Simulation summary

[PBEsol] ScPt5As [P4/mmm]: lowest optical phonon at the zone centre (negative if imaginary) = 84.45 cm⁻¹
[PBEsol] LaGa2 [#191], under uniaxial strain of +1% in the [1-100] direction: volume = 23.2 Å³ per atom [measured: unstrained LaGa2 (P6/mmm): volume 23.72 Å³/atom (293 K, diffraction)]
[WC] ordered Hg0.25Zn0.75S0.75Se0.25 [#156]: formation energy = -0.62 eV per atom
[PET-OMat-S (machine-learned potential)] B3AlSb3As [#25]: formation energy = 0.28 eV per atom
[PBEsol] Ag2CrS2F [P-3m1], spins up-up-down-down: calculated band gap = 0.45 eV
[PBE0] Ag2PbSiO4 [I-4], at 8 GPa: calculated smallest direct gap = 3.330 eV
[MACE-MPA-0 (machine-learned potential)] Mg2TaN3 [#15], under uniaxial strain of -1.5% in the [010] direction: energy relative to the unstrained cell = 0.799 meV/atom, uniaxial stress, positive in tension = -1.355 GPa
[rev-vdW-DF2] TiMo3Se6Te2 [#8]: density of states within about 0.4 eV of the Fermi level = 0.346 states/eV per atom